{"compound": "HfSn3O8", "space_group": "C222", "system": "neutral Sn vacancy (site 2 of 2), 36-atom cell, from the pure elements", "method": "PBEsol", "formation energy [eV]": 12.3}
{"compound": "TaW6Mo", "space_group": "R-3m", "system": "neutral Mo_W defect (next to 3 Mo, 1 Ta and 4 W), supercell size: 32 atoms", "method": "SCAN", "density of states within about 0.4 eV of the Fermi level [states/eV per atom]": 0.364}
{"compound": "Al4B4N4AsP3", "space_group": "P-6m2", "method": "PBE+D3(BJ)", "volume [Å³/atom]": 14}
{"compound": "Ga5AlSb6", "space_group": "P1", "system": "Mg_Ga defect (site 5 of 5), 1 out of 10", "method": "PBE", "substitution energy [eV]": 0.3}
{"compound": "BaCaTi2O6", "space_group": "Amm2", "system": "N_O defect (3-fold site), 1 out of 18", "method": "PBEsol", "net spin moment of the cell [μB]": 1, "largest spin moment on one atom [μB]": 0.465}
{"compound": "(11-20)-oriented InGaP2 surface", "space_group": "P3m1", "system": "slab thickness = 8.1 Å", "method": "HSE06@PBE", "calculated smallest direct gap [eV]": 2.322, "expt.": "bulk InGaP2 (alloy, F-43m): band gap = 1.9 eV (295 K)"}
{"compound": "HfTi4VN6", "space_group": "P3m1", "method": "GFN1-xTB (tight binding)", "elastic constant C44 [GPa]": 104.7, "Poisson's ratio (Hill average)": 0.294}
{"compound": "(100)-oriented alpha-WO3 surface", "space_group": "P4/ncc", "system": "slab thickness = 13.2 Å", "method": "PBEsol", "electron affinity [eV]": 7.6, "expt.": "WO3 (P21/c): electron affinity = 6.4 eV"}
{"compound": "(10-10)-oriented Hf2CN surface", "space_group": "R-3m", "system": "slab thickness = 4.6 Å", "method": "PBEsol", "calculated band gap [eV]": 0.0}
{"compound": "As2O5", "space_group": "Fdd2", "method": "PBEsol", "lattice constant a [Å]": 8.635, "lattice constant b [Å]": 17.82, "lattice constant c [Å]": 5.698}
{"compound": "YTh3P7Cl", "space_group": "Cm", "system": "distant dopant pair", "method": "PBEsol", "density of states within about 0.4 eV of the Fermi level [states/eV per atom]": 0.245}
{"compound": "LaIrSi3", "space_group": "I4mm", "system": "neutral Ir-on-La antisite, 25-atom cell, from the pure elements", "method": "PBEsol", "formation energy [eV]": 4.4}
{"compound": "Ga2SeS", "space_group": "P-6m2", "system": "neutral V_Se defect, supercell size: 32 atoms", "method": "PBEsol+D3(BJ)", "calculated widest gap near the Fermi level [eV]": 0.411, "calculated gap between filled and empty levels [eV]": 0.411}
{"compound": "TiSnS2Se2", "space_group": "Cm", "method": "r²SCAN+D3(BJ)", "lattice constant a [Å]": 13.57, "lattice constant b [Å]": 3.585, "lattice constant c [Å]": 6.409, "density [g/cm³]": 4.682, "mean distance to the nearest neighbour [Å]": 2.512, "β of the conventional cell [°]": 117.8}
{"compound": "BiSbTe3", "space_group": "R3m", "system": "sheet, 3 layers", "method": "HSE06+D3(BJ)", "remark": "doubtful", "ionization potential [eV]": 5.0}
{"compound": "half-Heusler MgCuSb", "space_group": "F-43m", "system": "Hg substituting for Cu, 1 in 8", "method": "revPBE", "density of states within about 0.4 eV of the Fermi level [states/eV per atom]": 0.164}
{"compound": "(010)-oriented BiSb3Se2Te4 surface", "space_group": "Cm", "system": "slab thickness = 4.2 Å", "method": "HSE06@PBE", "calculated band gap [eV]": 1.9}
{"compound": "Na2CuInP2", "system": "(001)-cut slab, with a thickness of about 7 Å", "method": "r²SCAN+D3(BJ)", "calculated band gap [eV]": 0.5}
{"compound": "Hg2SeS", "space_group": "P-4m2", "method": "AM05", "volume [Å³/atom]": 28}
{"compound": "Ti2Cl3Br3", "space_group": "R3", "method": "HSE06", "magnetic moment [μB/atom]": 0.2}
{"compound": "CuAl2S4", "space_group": "R3m", "system": "two-dimensional (2D) nanosheet, 2-layer", "method": "PBE+D3(BJ)", "cleavage energy [J/m2]": 0.8}
{"compound": "(001)-oriented bcc Fe surface", "system": "slab thickness = 7.0 Å", "method": "optB88-vdW", "density of states within about 0.2 eV of the Fermi level [states/eV per atom]": 1.281, "spin polarisation near the Fermi level [%]": -23.35, "largest spin moment on one atom [μB]": 2.843}
{"compound": "LiAuSn2", "space_group": "P-3m1", "system": "(10-10) surface, 14.9 Å film", "method": "LDA", "surface energy [J/m2]": 0.8}
{"compound": "Si2As3PO14", "space_group": "P1", "method": "PBE", "remark": "doubtful: it includes the strain energy of another functional's geometry", "formation energy [eV/atom]": -1.5}